DFT results

Compound & Space group & Case & Functional & Volume [Å³/atom] & experiment \\
\hline
Cd2ZnS3 & P3m1 & - & DFT (PBEsol) & 22.9 & - \\
LiFe$_2$ZnAs$_2$ & P4mm, tetragonal & - & MACE-MPA-0 (machine-learned potential) & 14.4 & - \\
Mg4SeTe3 & P3m1 & -0.75% biaxial strain in the (0001) plane & DFT (PBE) & 32.2 & - \\
Pb2SnS2Te & Immm & -1.5% biaxial strain in the (001) plane & DFT (LDA) & 25.9 & - \\
Si$_7$C & P3m1, trigonal & - & PET-MAD-S 1.6 (machine-learned potential) & 17.6 & - \\
GeGa$_2$S$_4$ & R$\bar{3}$m, rhombohedral & pressure: 2 GPa & rev-vdW-DF2 & 18.4 & - \\
ScInAl2N4 & P3m1 & - & rSCAN & 12.6 & - \\
Ta2VC3 & Immm & -2.4% biaxial strain in the (100) plane & PET-MAD-S 1.6 (machine-learned potential) & 10.1 & - \\
HgZnBiCl & P3m1, trigonal & - & DFT (PBE) & 34.0 & - \\
ordered W$_{0.5}$Mo$_{0.5}$O$_3$ & P4mm, tetragonal & pressure: 1.5 GPa & DFT (PBE) & 14.2 & - \\
ordered Cd$_{0.5}$Hg$_{0.5}$S$_{0.5}$Te$_{0.5}$ & P4/mmm, tetragonal & pressure: 4.5 GPa & RPBE & 23.9 & - \\
Si2CGe & P3m1 & at 16 GPa & GFN1-xTB (tight binding) & 14.2 & - \\
GaAlN2 & P3m1 & P3m1 order with 38% unlike pairs & DFT (PBE) & 11.2 & - \\
Ga$_2$AlP$_3$ & P3m1, trigonal & (0001)-plane biaxial strain: +1.2% & PBE+D4 & 20.5 & - \\
LaNi$_2$Si$_2$ & I4/mmm, tetragonal & - & DFT (PBEsol) & 15.9 & - \\
Mg$_2$GeO$_4$ & Fd$\bar{3}$m, cubic & - & MACE-MPA-0 (machine-learned potential) & 10.5 & volume 10.01 Å³/atom (diffraction) \\
Ga$_4$As$_3$N & P$\bar{4}$3m, cubic & - & CHGNet 0.3.0 (machine-learned potential) & 20.6 & - \\
TiTaMo6 & P4/mmm & at 1.5 GPa & EAM (force field) & 15.9 & - \\
LaBC & I4mm & - & PET-OMat-S (machine-learned potential) & 18.7 & - \\
CdGe$_2$I$_6$ & P$\bar{3}$m1, trigonal & (0001)-plane biaxial strain: +3% & DFT (LDA) & 34.5 & - \\
CoAgCuAl & I-4m2 & - & PET-OMat-S (machine-learned potential) & 13.6 & - \\
ordered KI$_{0.5}$Br$_{0.5}$ & P4/mmm, tetragonal & - & LAK & 40.0 & - \\
ordered PbHf$_{0.5}$Ti$_{0.5}$O$_3$ & P4mm, tetragonal & - & rSCAN & 13.3 & - \\
NaSn$_2$ & I4/mmm, tetragonal & - & PBE+D3(BJ) & 26.5 & NaSn2 (C2/m): volume 28.91 Å³/atom (150 K, diffraction) \\